yttrium gallium garnet (Y3Ga5O12): theory against experiment

### C12
| source | value | notes |
|---|---|---|
| experiment | 116 GPa | single crystal |
| experiment | 117.3 GPa | garnet, single crystal, 300 K |
| experiment | 117 GPa | garnet |
| DFT-PBEsol | 116.7 GPa | calculated |
| DFT-PBE | 105 GPa | calculated |
| DFT-HSE06 | 117 GPa | calculated |
| DFT (LDA) | 128 GPa | calculated |
| r2SCAN0 | 126 GPa | calculated |
| r2SCANh | 122 GPa | calculated |
| HSE06+D3 | 124 GPa | calculated |
| MS2 | 119 GPa | calculated |
| optB86b-vdW | 113 GPa | calculated |
| r2SCAN+D4 | 122 GPa | calculated |
| DFT-r2SCAN | 119 GPa | calculated |
| PBE0 | 118 GPa | calculated |
| r2SCAN+D3 | 122 GPa | calculated |
| RPBE | 95.3 GPa | calculated |

### Thermal expansion at 300 K
| source | value | notes |
|---|---|---|
| experiment | 4.5 10⁻⁶/K | garnet, single crystal, approximate literature average |
| r2SCAN, quasi-harmonic to first order | 7.1 10⁻⁶/K | calculated |
| DFT-r2SCAN | 7.4 10⁻⁶/K | calculated |

### Lattice thermal conductivity at 300 K
| source | value | notes |
|---|---|---|
| experiment | 9 W/(m K) | thermal conductivity, 300 K |
| Boltzmann equation in PET-MAD, on a structure that the potential relaxed and DFT didn't, by the Boltzmann equation in a learned potential | 9.46 W/(m K) | calculated |